Computed values

When NaCaY2F9 (sodium calcium yttrium fluoride) [I4/mmm, tetragonal] is calculated with r2SCAN0, the calculated energy gap is 9.88 eV.

When Cs2RbLu3O6 [Cmcm] is calculated with HSE06 hybrid DFT, the calculated energy gap is 4.41 eV.

When MgCoCrO4 (magnesium cobalt chromium oxide) [Imma, orthorhombic] is calculated with r2SCAN+U, the calculated energy gap is 2.10 eV.

When Mg2SiSe4 [I-42m, tetragonal] is calculated with HSEsol, the calculated energy gap is 3.69 eV.

We ran DFT (PBE) on CaB2 (calcium boride) [P6/mmm, hexagonal] and found that its calculated energy gap is 0.00 eV.

We ran HSE06 hybrid DFT on CsGa3 intermetallic [I-4m2, tetragonal] and found that its calculated energy gap is 0.47 eV.

We ran HSE06 hybrid DFT on PbCdF6 (lead cadmium fluoride) [R-3, rhombohedral] and found that its calculated energy gap is 4.33 eV.

We ran r2SCAN meta-GGA on LuAl intermetallic [Pm-3m, cubic] and found that its calculated energy gap is 0.00 eV.

We ran HSE06 hybrid DFT on Li3SbO4 [P2/c, monoclinic] and found that its calculated energy gap is 5.28 eV.

We ran DD-r2SCANH with spin-orbit coupling on 9R-BaSiO3 and found that its calculated energy gap is 6.86 eV.

We ran r2SCAN meta-GGA on PtCuBe2 intermetallic [Cmme, orthorhombic] and found that its calculated energy gap is 0.00 eV.

When ordered Sr0.5Ca0.5SiN2 [I-4, tetragonal] is calculated with HSE06 hybrid DFT, the calculated energy gap is 5.00 eV.

We ran r2SCAN meta-GGA on MnTi2N2 (manganese titanium nitride) [P4/nmm, tetragonal] and found that its calculated energy gap is 0.00 eV.

When ordered Li2Ba0.5Ca0.5Te2 [P2/m, monoclinic] is calculated with HSEsol, the calculated energy gap is 2.78 eV.

We ran r2SCAN+rVV10 on RbMn2Zn2As3 (rubidium manganese zinc arsenide) [P-4m2, tetragonal] and found that its calculated energy gap is 0.88 eV.

In the lab, La2CrO6 (C2/c) shows a band gap of 2.39 eV (powder, diffuse reflectance absorption edge). We ran r2SCAN meta-GGA on La2CrO6 (lanthanum chromium oxide) [C2/c, monoclinic] and found that its calculated energy gap is 2.26 eV.

When ordered CsRb0.5Li0.5S [P21/m, monoclinic] is calculated with HSE06 hybrid DFT, the calculated energy gap is 3.10 eV.

When Na2Fe3O8 (sodium iron oxide) [C2/m, monoclinic] is calculated with r2SCAN meta-GGA, the calculated energy gap is 0.09 eV.

We ran HSE06 hybrid DFT on ordered Rb1.5Li0.5S [Ibam, orthorhombic] and found that its calculated energy gap is 3.00 eV.

When NiMnS2 (nickel manganese sulfide) [R-3m, rhombohedral] is calculated with HSE06 hybrid DFT, the calculated energy gap is 1.43 eV.

When quartz-type BPO4 is calculated with evGW0, the calculated energy gap is 11.42 eV.

When BaMgS2 [P212121] is calculated with HSE06 hybrid DFT, the calculated energy gap is 4.24 eV.

We ran r2SCAN+rVV10 on Re3SbTe3 [P-1, triclinic] and found that its calculated energy gap is 0.18 eV.

When YNi6B4 (yttrium nickel boride) [P-6m2, hexagonal] is calculated with r2SCAN meta-GGA, the calculated energy gap is 0.00 eV.